{"compound": "TiAl3-type TaGa3", "method": "r2SCAN", "density of states within about 0.2 eV of the Fermi level [states/eV per atom]": 0.151}
{"compound": "CoNiB(1 1 0)", "space_group": "No. 69", "system": "slab thickness = 7.1 Å", "method": "PBEsol", "net moment [μB per atom]": 0.3}
{"compound": "L10 NiPd", "space_group": "P4/mmm", "method": "MEAM (force field)", "shear modulus (Hill average) [GPa]": 66.09, "Young's modulus (Hill average) [GPa]": 177.5, "elastic constant C11 [GPa]": 294.4, "elastic constant C12 [GPa]": 116.2, "elastic constant C13 [GPa]": 158.6, "elastic constant C33 [GPa]": 236.6}
{"compound": "ordered AlP0.5As0.5(0 1 0)", "space_group": "No. 8", "system": "slab thickness = 4.0 Å", "method": "HSE06+D4", "calculated band gap [eV]": 2.8}
{"compound": "BaAl4", "space_group": "No. 139", "method": "PBEsol", "lattice constant a [Å]": 4.527, "lattice constant c [Å]": 11.24, "experiment": "a = 4.566 Å (BaAl4 type)"}
{"compound": "NaLiTa2O6", "space_group": "No. 146", "method": "SevenNet-0 (machine-learned potential)", "elastic constant C44 [GPa]": 60.59, "highest zone-centre vibration of the computed cell [cm⁻¹]": 906.6, "Poisson's ratio (Hill average)": 0.241, "longitudinal speed of sound in a polycrystal [km/s]": 5.229, "transverse speed of sound in a polycrystal [km/s]": 3.055, "elastic Debye temperature [K]": 444.4}
{"compound": "WNbSe2Te2", "space_group": "No. 156", "system": "Ta_Nb defect, on 1 of 4 sublattice sites", "method": "optB88-vdW", "remark": "doubtful: it includes the strain energy of another functional's geometry", "substitution energy [eV]": 0.3}
{"compound": "CuAg3O2", "space_group": "No. 166", "method": "PBEsol", "volume [Å³ per atom]": 16}
{"compound": "OsPAs", "space_group": "Pmn21", "method": "r2SCAN+rVV10", "calculated widest gap near the Fermi level [eV]": 0.875, "calculated gap between filled and empty levels [eV]": 0.875}
{"compound": "In4TeSe2S", "space_group": "No. 156", "system": "Al_In defect (site 2 of 4), on 1 of 16 sublattice sites", "method": "PBE+D3(BJ)", "lattice constant a [Å]": 4.052, "lattice constant c [Å]": 16.73, "mean distance from the doped site to its 4 nearest neighbours [Å]": 2.520, "change in volume per atom [%]": -1.138}
{"compound": "TiV3O8", "space_group": "No. 10", "system": "P_O defect (site 3 of 4), 12.5% P-doped", "method": "vdW-DF2", "density of states within about 0.4 eV of the Fermi level [states/eV per atom]": 0.393, "spin polarisation near the Fermi level [%]": 80.83, "net spin moment of the cell [μB]": 4.038, "largest spin moment on one atom [μB]": 1.559}
{"compound": "Mg5ZnS6", "space_group": "No. 157", "method": "PET-OMat-S (machine-learned potential)", "volume [Å³ per atom]": 23}
{"compound": "B1 PbS", "system": "neutral V_Pb defect, supercell of 32 atoms, under lead-rich conditions", "method": "SevenNet-l3i5 (machine-learned potential)", "defect formation energy [eV]": 1.7}
{"compound": "BaMn2P2", "system": "(101) thin film, roughly 11 Å in thickness, outermost P sites occupied by Sb", "method": "PBEsol", "density of states within about 0.2 eV of the Fermi level [states/eV per atom]": 0.680, "spin polarisation near the Fermi level [%]": -29.68, "largest spin moment on one atom [μB]": 2.722}
{"compound": "B20 PtAl", "system": "neutral V_Al defect, 32-atom supercell", "method": "PBE", "mean outward shift of the defect site's first shell of neighbours [Å]": 0.009, "largest shift of a host atom [Å]": 0.071}
{"compound": "W3MoO8", "space_group": "Imm2", "method": "LDA", "remark": "doubtful: it includes the strain energy of another functional's geometry", "energy of formation [eV per atom]": -2.3}
{"compound": "PbSeO3(0 0 1)", "space_group": "No. 11", "system": "slab thickness = 6.4 Å", "method": "PBE", "surface energy [J/m²]": 0.1}
{"compound": "Na2CoGaO4", "space_group": "No. 12", "method": "HSE06", "calculated smallest direct gap [eV]": 4.446}
{"compound": "hexagonal ZnSe(10-10)", "system": "slab thickness = 6.9 Å", "method": "PBEsol", "mean distance to the nearest neighbour [Å]": 2.369, "distance between the film's outermost nuclei [Å]": 5.043, "shortest distance between two atoms [Å]": 2.329}
{"compound": "ordered CdS0.2Se0.8", "space_group": "No. 8", "system": "Ag_Cd defect (site 2 of 5), on 1 of 15 sublattice sites", "method": "PBEsol", "remark": "doubtful", "net spin moment of the cell [μB]": 0.196, "largest spin moment on one atom [μB]": 0.024}
{"compound": "rutile HfO2", "method": "HSE06@PBE", "calculated smallest direct gap [eV]": 5.675, "experiment": "HfO2 (monoclinic, P21/c): smallest direct gap 5.61 eV (powder, 300 K, diffuse reflectance)"}
{"compound": "ordered Hg0.4Zn0.6S", "space_group": "No. 8", "system": "neutral V_Hg defect (site 1 of 2), relative to the pure elements, supercell of 30 atoms", "method": "LDA", "remark": "doubtful: it includes the strain energy of another functional's geometry", "defect formation energy [eV]": 2.2}
{"compound": "CrFeB4", "space_group": "No. 187", "system": "Ni_Fe defect, on 1 of 4 sublattice sites", "method": "PBEsol", "substitution energy [eV]": 0.9}
{"compound": "zinc-blende AlAs", "space_group": "F-43m", "method": "vdW-DF", "volume [Å³ per atom]": 25, "experiment": "volume 22.67 Å³/atom (diffraction)"}
{"compound": "BeZn2S2Te", "space_group": "Imm2", "system": "neutral Te vacancy, 30-atom cell", "method": "PBE", "mean outward shift of the defect site's first shell of neighbours [Å]": -0.130, "largest shift of a host atom [Å]": 0.738}
{"compound": "ordered InSb0.5As0.5(0 1 0)", "space_group": "No. 8", "system": "slab thickness = 20.1 Å", "method": "PBEsol", "electron affinity [eV]": 4.3}
{"compound": "Cs5RbO6", "space_group": "No. 44", "method": "PBE+D3(BJ)", "energy of formation [eV per atom]": -1.1}
{"compound": "AuSbS2", "space_group": "No. 99", "system": "2D sheet, 1L nanosheet", "method": "LDA", "density of states within about 0.2 eV of the Fermi level [states/eV per atom]": 0.220}
{"compound": "rhombohedral LaGaO3", "space_group": "R-3c", "system": "(11-20) surface, 11.2 Å film", "method": "RPBE", "electron affinity [eV]": 3.2}
{"compound": "InGaAs2", "space_group": "P3m1", "method": "r2SCAN", "remark": "doubtful: so small a gap may close between the k-points", "calculated band gap [eV]": 0.1, "experiment": "Ga0.5In0.5As (alloy, F-43m): band gap 0.75 eV"}
{"compound": "wurtzite MgTe(10-10)", "system": "slab thickness = 16.0 Å", "method": "PBE+D3", "calculated smallest direct gap [eV]": 2.284, "experiment": "bulk MgTe (β, wurtzite, P63mc): band gap 3.49 eV (direct)"}
{"compound": "Cu2WS4", "system": "2D sheet", "method": "PBEsol", "ionization potential [eV]": 5.7}